Computed values

SnIrCoMg (space group F-43m), +1.5% biaxial strain in the (110) plane by GGA-PBEsol → net magnetization 0.1 μB per atom
Ga4Fe3Mn2 (space group P-3m1), at 12 GPa by r²SCAN → net magnetization 1.5 μB per atom
Heusler Fe2MnSi, +1.5% biaxial strain in the (001) plane by GGA-PBEsol → net magnetization 0.8 μB per atom; vs measured: unstrained Fe2MnSi (Fm-3m): saturation moment per atom 0.575 μB (saturation magnetization)
Eu2O3 (space group P-3m1), on the lattice of Lu2O3 by TM → net magnetization 2.4 μB per atom